First-principles data

BaIrNiAu (space group R3m) was studied in rMS-RPBEl, where its cell volume per atom equals 23.2 Å³/atom.

KSrSb (space group P63/mmc) was studied in PET-OMAD-S (machine-learned potential), where its lowest zone-centre optic mode frequency (negative when imaginary) equals 66.31 cm-1, its direction-averaged lattice contribution to the thermal conductivity at room temperature equals 1.530 W/mK, its phonon thermal conductivity perpendicular to the c-axis at room temperature equals 1.499 W/mK, its c-axis phonon thermal conductivity κph at room temperature equals 1.593 W/mK and its average lattice thermal conductivity of the isotopically pure crystal at room temperature equals 1.537 W/mK.

Ca6Se3O2 (space group C2/m) was studied in r2SCANh, where its theoretical minimum direct band gap equals 1.100 eV.

Within SCAN, Pt2AgSn (space group Fm-3m) is found to have a cell volume per atom of 16.6 Å³/atom.

Within DD-RSH-CAM+SOC, zircon-type LuPO4 (space group I41/amd) (at 16 GPa) is found to have a theoretical bandgap of 10.86 eV. When LuPO4 (I41/amd) at ambient pressure is measured, the optical gap is 8.6 eV (host exciton creation energy).

Within HSE06, PbMg3SeTe3 (space group P3m1) (on the lattice of HgMg3SeTe3) is found to have a theoretical minimum direct band gap of 2.216 eV.

lead(II) oxide (space group I4/m) (+2.4% shear strain between [100] and [001]) was studied in mBJ, where its theoretical bandgap equals 2.06 eV. Experiment gives unstrained PbO (tetragonal alpha-PbO, P4/nmm) a band gap of 1.9 eV (optical measurement).

Within PBEsol, zinc-blende AlAs (space group F-43m) is found to have an E_form of -0.44 eV/atom. When AlAs (F-43m) is measured, the formation enthalpy is -27.8 kcal/mol (298 K).

Within PBEsol, SrAuIn (space group P-1) is found to have a theoretical bandgap of 0.00 eV.

BaSrLaCa3 (space group I4/mmm) was studied in r2SCAN+SOC, where its near-Fermi-level density of states (DOS, window half-width ≈ 0.4 eV) equals 1.453 states/eV per atom and its ΔE_mix vs. P4/mmm BaSr2Ca3 and P4/mmm BaLa2Ca3 equals 25.29 meV per atom.

Within HSE06, Zr6Ta3Ir2Rh (space group Cmmm) is found to have a near-Fermi-level density of states (DOS, window half-width ≈ 0.4 eV) of 0.642 states/eV per atom.

Pb2Sn2S3Se (space group R-3m) (-4.5% uniaxial strain along [0001]) was studied in HSE06, where its theoretical bandgap equals 0.00 eV.

Within r2SCAN, BaMg2Cu2 (space group I4/mmm) is found to have an electron-phonon resistivity at 300 K of 17.1 μΩ cm.

Sn5GeSi3C3 (space group Cm) was studied in r2SCAN (remark: without LO-TO splitting), where its top zone-centre optical mode equals 576 cm-1.

Ba2AuCu (space group Amm2) was studied in HSE06 (remark: doubtful: it includes the strain energy of another functional's geometry), where its E_form equals -0.36 eV/atom.

Ti2CoAl3 (space group P4/mmm) was studied in r2SCAN, where its E_form equals -0.47 eV/atom.

HfZrPtN (space group P-6m2) was studied in LAK, where its cell volume per atom equals 16.0 Å³/atom.

Within HSE06+D3, Pb2ZnI6 (space group P-31m) is found to have a cell volume per atom of 41.1 Å³/atom.

Within PET-OMat-S (machine-learned potential), SnGe4C (space group I-4m2) (remark: doubtful: the cell is unstable against strain in DFT) is found to have a Voigt–Reuss–Hill shear modulus of 31.72 GPa, a polycrystalline Young's modulus (Hill) of 82.15 GPa, a stiffness matrix element C11 of 104.3 GPa, a stiffness matrix element C12 of 48.15 GPa, a stiffness matrix element C13 of 48.73 GPa and a stiffness matrix element C33 of 101.4 GPa.

Within PET-OMat-S (machine-learned potential), NiIr3Co4 (space group C222) is found to have a lowest zone-centre optic mode frequency (negative when imaginary) of 92.62 cm-1.

Within PBEsol, CsRbK2I4 (space group P2/m) (at 2 GPa) is found to have a theoretical bandgap of 4.07 eV.

Within PBEsol, barium molybdate (space group I4_1/amd) is found to have a ne − no of 0.133.

Within r2SCAN, BaMg2SeS2 (space group Immm) (-1.5% uniaxial strain along [001]) is found to have a lattice parameter along the a axis of 4.150 Å, a b lattice parameter of 5.297 Å, a unit cell dimension c of 13.11 Å, a mass per unit volume of 3.793 g cm⁻³, an average nearest-neighbor distance ⟨dNN⟩ of 2.642 Å and a distance from sulfur to the closest atom in its first coordination shell of 2.486 Å.

Bi2Te5 (space group C2/m) was studied in rVV10, where its cell volume per atom equals 37.7 Å³/atom.

Y3Cu2 (space group Cmmm) was studied in SOGGA, where its E_form equals -0.13 eV/atom.

Within r2SCAN, Nb8MoW (space group P-1) is found to have a K0 of 193 GPa.

Within r2SCAN+D3(BJ), Si2CGe (space group P6_3mc) (-1.5% biaxial strain in the (0001) plane) is found to have a cell volume per atom of 14.7 Å³/atom.

Sr2ZnTeO6 (space group C2/m) was studied in PBEsol, where its cell volume per atom equals 12.5 Å³/atom.

Within PBEsol, LaAlS2 (space group P2_1/m) is found to have a conduction-band effective mass of 0.40 m0.

L12 YAl3 (space group Pm-3m) was studied in PET-OMAD-S (machine-learned potential), where its Voigt–Reuss–Hill shear modulus equals 61.18 GPa, its polycrystalline Young's modulus (Hill) equals 146.1 GPa, its stiffness matrix element C11 equals 154.9 GPa, its stiffness matrix element C12 equals 41.93 GPa, its stiffness matrix element C44 equals 64.52 GPa and its VRH Poisson's ratio equals 0.194.

Pt2AgGa2 (space group P-3m1) (on the lattice of Pt2ZnGa2) was studied in SCAN, where its near-Fermi-level density of states (DOS, window half-width ≈ 0.2 eV) equals 0.308 states/eV per atom.

Within PBEsol, V3Al4 (space group Immm) is found to have an E_form of -0.10 eV/atom.